Experiment gives unstrained La2Si2O7 (P-1) a volume of 13.17 Å³/atom (diffraction). Calculations on H-type La2Si2O7 (P-1) (+0.75% uniaxial strain along [010]) with DFT (r2SCAN) yield a volume of 13.3 Å³ per atom. In the lab, unstrained Li2SiO3 (Cmc21) shows a volume of 9.83 Å³/atom (298 K, diffraction). With AM05, we obtain for lithium metasilicate (Li₂SiO₃) (No. 36) (+2.4% uniaxial strain parallel to [010]) a volume of 10.2 Å³ per atom. With DFT-PBEsol, we obtain for FeBi2O6 (Pnnm) (at 5 GPa) a volume of 13.5 Å³ per atom. Calculations on Co₃Ga₂Al₂ (No. 166) with DFT-PBEsol yield a volume of 12.6 Å³ per atom. Calculations on Co₃CuAl₄ (No. 10) (+1.2% uniaxial strain parallel to [001]) with DFT (r2SCAN) yield a volume of 11.9 Å³ per atom. Calculations on NiSeTe (No. 198) (at p = 7.5 GPa) with LDA+U yield a volume of 16.6 Å³ per atom. With DFT-PBEsol, we obtain for Hf₁₁Ru (No. 71) (-1.2% (010) biaxial strain) a volume of 20.5 Å³ per atom. With DFT-PBEsol, we obtain for WGe (No. 129) a volume of 15.1 Å³ per atom.